{"formula": "Cs₂HgGeSe₄", "sg": "I4̄2m", "case": "uniaxial [110] strain of -3.6%", "xc": "r2SCAN50+SOC", "calculated band gap [eV]": 4.69}
{"formula": "CaSnN2", "sg": "I-42d", "xc": "DFT-LDA", "mean electron effective mass [electron masses]": 0.24}
{"formula": "1T-HfS₂", "xc": "BEEF-vdW", "calculated band gap [eV]": 1.35, "expt.": "band gap 1.96 eV (n-type)"}
{"formula": "Ge₅C₃", "sg": "Cm", "case": "+2% (001) biaxial strain", "xc": "GFN1-xTB (tight binding)", "density of states within about 0.2 eV of the Fermi level [states/eV per atom]": 0.141, "energy relative to the unstrained cell [meV/atom]": 3.768, "mean in-plane stress, positive in tension [GPa]": 2.289}
{"formula": "Sc₂CH₂", "sg": "P3̄m1", "case": "+1% (0001) biaxial strain", "xc": "DFT (r2SCAN)", "lowest optical phonon at the zone centre (negative if imaginary) [cm⁻¹]": 210.9}
{"formula": "perovskite YRuO₃", "xc": "DFT (PBEsol)", "bulk modulus [GPa]": 208}
{"formula": "In₂AlAs₃", "sg": "P3̄m1", "xc": "hybrid DFT (HSE06)", "remark": "doubtful: it includes the strain energy of another functional's geometry", "formation energy [eV per atom]": -0.13}
{"formula": "Ca2AgCd", "sg": "P4/mmm", "xc": "hybrid DFT (HSE06)", "density of states within about 0.2 eV of the Fermi level [states/eV per atom]": 0.630}
{"formula": "Be2Zn2TeS3", "sg": "Pm", "xc": "DFT (r2SCAN)", "formation energy [eV per atom]": -0.90}
{"formula": "Sc6O", "sg": "P-31m", "case": "at 1.5 GPa", "xc": "hybrid DFT (HSE06)", "lowest optical phonon at the zone centre (negative if imaginary) [cm⁻¹]": 148.8}
{"formula": "cubic Hf₃N₄", "xc": "DFT (PBEsol)", "volume [Å³ per atom]": 10.4, "expt.": "volume 10.75 Å³/atom (diffraction)"}
{"formula": "In₅AlN₃As₃", "sg": "P3m1", "xc": "DFT (PBEsol)", "formation energy [eV per atom]": 0.05}
{"formula": "B3As2Sb", "sg": "P3m1", "xc": "GLLB-SC", "calculated smallest direct gap [eV]": 1.811}
{"formula": "Na2SnSTe2", "sg": "P3m1", "xc": "hybrid DFT (HSE06)", "volume [Å³ per atom]": 27.6}
{"formula": "Hf₂CrIn", "sg": "P4/mmm", "case": "uniaxial [100] strain of +1.6%", "xc": "DFT (PBEsol)", "density of states within about 0.2 eV of the Fermi level [states/eV per atom]": 0.711, "mean Fermi velocity [10⁵ m/s]": 3.217, "energy relative to the unstrained cell [meV/atom]": 1.823, "uniaxial stress, positive in tension [GPa]": 1.905}
{"formula": "Ca₃Ag₂Zn", "sg": "Cmmm", "xc": "DFT (r2SCAN)", "formation energy [eV per atom]": -0.25}